First-principles data

## rock-salt titanium(III) nitride, (110) in-plane biaxial strain of +1.5%
PBE results
ρ: 5.245 g/cc
average nearest-neighbour interatomic distance: 2.131 angstrom
minimum first-shell distance around N: 2.131 angstrom
longest N bond length in the first coordination shell: 2.156 angstrom
lattice strain Δd/d_0 of the (110) planes: -0.869 %
measured: unstrained TiN (Fm-3m): density = 5.43 g/cm³ (theoretical (fully dense) value)

## Sc2Ni2N3Br3 in P-6m2
PBE results
ρ: 4.817 g/cc
average nearest-neighbour interatomic distance: 2.217 angstrom
lattice parameter along the a axis: 3.667 angstrom
lattice constant c: 14.48 angstrom
avg. 1NN shell distance (Br site): 2.619 angstrom

## Cd3B2Ge3C2 in P-6m2
PBE results
ρ: 6.293 g/cc
average nearest-neighbour interatomic distance: 2.216 angstrom
lattice parameter along the a axis: 3.626 angstrom
lattice constant c: 13.92 angstrom
avg. 1NN shell distance (Cd site): 3.111 angstrom

## Ta2S5 in #139
PBE results
ρ: 3.595 g/cc
average nearest-neighbour interatomic distance: 2.334 angstrom
lattice parameter along the a axis: 6.507 angstrom
lattice constant c: 11.39 angstrom
average of the 5 shortest interatomic distances from the Ta site: 2.352 angstrom

## ScGe2TaO6 in #38
r²SCAN results
ρ: 5.770 g/cc
average nearest-neighbour interatomic distance: 1.917 angstrom
lattice parameter along the a axis: 7.919 angstrom
unit cell dimension b: 5.844 angstrom
lattice constant c: 5.810 angstrom
average of the 3 shortest interatomic distances from the Ge site: 2.013 angstrom

## A15 triniobium germanide
PBE results
ρ: 8.493 g/cc
average nearest-neighbour interatomic distance: 2.656 angstrom
lattice parameter along the a axis: 5.160 angstrom
average of the 14 shortest interatomic distances from the Nb site: 2.998 angstrom
measured: density = 8.47 g/cm³ (β-W type, X-ray density), a = 5.166 Å (β-W)

## SrTi2HfO6 in R32
PBE results
ρ: 6.371 g/cc
average nearest-neighbour interatomic distance: 2.027 angstrom
lattice parameter along the a axis: 5.592 angstrom
lattice constant c: 13.22 angstrom
average of the 3 shortest interatomic distances from the Sr site: 2.405 angstrom

## CaTiO3 in Amm2
r²SCAN results
ρ: 3.893 g/cc
average nearest-neighbour interatomic distance: 1.972 angstrom
lattice parameter along the a axis: 3.835 angstrom
unit cell dimension b: 5.448 angstrom
lattice constant c: 5.551 angstrom
shortest interatomic distance involving Ti: 1.842 angstrom
measured: CaTiO3 (perovskite, Pnma): density = 4 g/cm³ (specific gravity)

## ordered Sr0.5Ba0.5RuO3 in #225, (001) in-plane biaxial strain of -3%
PBE results
ρ: 6.967 g/cc
average nearest-neighbour interatomic distance: 2.128 angstrom
minimum first-shell distance around Ru: 1.943 angstrom
longest Ru bond length in the first coordination shell: 2.064 angstrom
lattice strain Δd/d_0 of the (001) planes: 3.053 %

## W2VSi6 in #12
PBE results
ρ: 8.092 g/cc
average nearest-neighbour interatomic distance: 2.582 angstrom
lattice parameter along the a axis: 8.473 angstrom
unit cell dimension b: 3.204 angstrom
lattice constant c: 9.586 angstrom
conventional-cell β: 112.2 deg

## ordered MgS0.2Te0.8 in #160
PBE results
ρ: 3.449 g/cc
average nearest-neighbour interatomic distance: 2.703 angstrom
lattice parameter along the a axis: 4.481 angstrom
lattice constant c: 55.16 angstrom
average of the 4 shortest interatomic distances from the Mg site: 2.752 angstrom

## rock-salt stannous telluride in #225
PBEsol results
ρ: 6.575 g/cc
average nearest-neighbour interatomic distance: 3.145 angstrom
lattice parameter along the a axis: 6.290 angstrom
average of the 6 shortest interatomic distances from the Sn site: 3.145 angstrom
measured: density = 6.48 g/cm³, a = 6.31 Å (single crystal, single-crystal X-ray diffraction)

## La2Pd2Bi in #127
PBEsol results
ρ: 9.486 g/cc
average nearest-neighbour interatomic distance: 2.912 angstrom
lattice parameter along the a axis: 7.905 angstrom
lattice constant c: 3.920 angstrom
average of the 14 shortest interatomic distances from the Bi site: 3.459 angstrom

## FePd3B4 in Cm
PBEsol results
ρ: 8.689 g/cc
average nearest-neighbour interatomic distance: 1.938 angstrom
lattice parameter along the a axis: 6.807 angstrom
unit cell dimension b: 6.329 angstrom
lattice constant c: 3.904 angstrom
conventional-cell β: 108.1 deg

## ordered chalcopyrite zinc tin diphosphide
PBE results
ρ: 4.395 g/cc
average nearest-neighbour interatomic distance: 2.437 angstrom
lattice parameter along the a axis: 5.702 angstrom
lattice constant c: 11.44 angstrom
average of the 4 shortest interatomic distances from the Sn site: 2.547 angstrom
measured: density = 4.52 g/cm³ (chalcopyrite, 298 K, X-ray), a = 5.65, c = 11.3 Å (chalcopyrite, 298 K)

## nickelous oxide in #225
PBE results
remark: not the ground state
ρ: 6.635 g/cc
measured: density = 6.8 g/cm³ (NaCl type, pycnometry)

## Ru3Ge in #221
PBEsol results
ρ: 11.46 g/cc
average nearest-neighbour interatomic distance: 2.680 angstrom
lattice parameter along the a axis: 3.790 angstrom
average of the 12 shortest interatomic distances from the Ru site: 2.680 angstrom

## VSiC2 in #186
PBE results
ρ: 3.844 g/cc
average nearest-neighbour interatomic distance: 1.918 angstrom
lattice parameter along the a axis: 3.116 angstrom
lattice constant c: 10.59 angstrom
average of the 4 shortest interatomic distances from the V site: 1.967 angstrom

## AlB3As4 in P-6m2
PBE+D3(BJ) results
ρ: 3.765 g/cc
average nearest-neighbour interatomic distance: 2.077 angstrom
lattice parameter along the a axis: 3.596 angstrom
lattice constant c: 14.14 angstrom
average of the 3 shortest interatomic distances from the As site: 2.077 angstrom

## ordered Nb0.5Ta0.5Ge in #123
PBE results
ρ: 9.575 g/cc
average nearest-neighbour interatomic distance: 2.627 angstrom
lattice parameter along the a axis: 3.716 angstrom
lattice constant c: 5.264 angstrom
average of the 6 shortest interatomic distances from the Ge site: 2.629 angstrom

## PbZnSSe in #156
PBE results
ρ: 5.496 g/cc
average nearest-neighbour interatomic distance: 2.567 angstrom
lattice parameter along the a axis: 4.123 angstrom
lattice constant c: 23.61 angstrom
average of the 4 shortest interatomic distances from the Zn site: 2.488 angstrom

## InAlO3 in #194
PBE results
ρ: 5.601 g/cc
average nearest-neighbour interatomic distance: 1.961 angstrom
lattice parameter along the a axis: 3.287 angstrom
lattice constant c: 12.03 angstrom
avg. 1NN shell distance (O site): 2.061 angstrom

## Ge2N2O in #36
PBE results
ρ: 4.400 g/cc
average nearest-neighbour interatomic distance: 1.806 angstrom
lattice parameter along the a axis: 9.435 angstrom
unit cell dimension b: 5.842 angstrom
lattice constant c: 5.183 angstrom
average of the 4 shortest interatomic distances from the Ge site: 1.833 angstrom
measured: a = 9.312, b = 5.755, c = 5.105 Å (time-of-flight neutron diffraction, on the paper's own axes)

## LuDyFe4 in F-43m, +2.4% biaxial strain in the (001) plane
PBEsol results
ρ: 10.49 g/cc
average nearest-neighbour interatomic distance: 2.612 angstrom
minimum first-shell distance around Dy: 2.867 angstrom
longest Dy bond length in the first coordination shell: 3.068 angstrom
lattice strain Δd/d_0 of the (001) planes: -2.522 %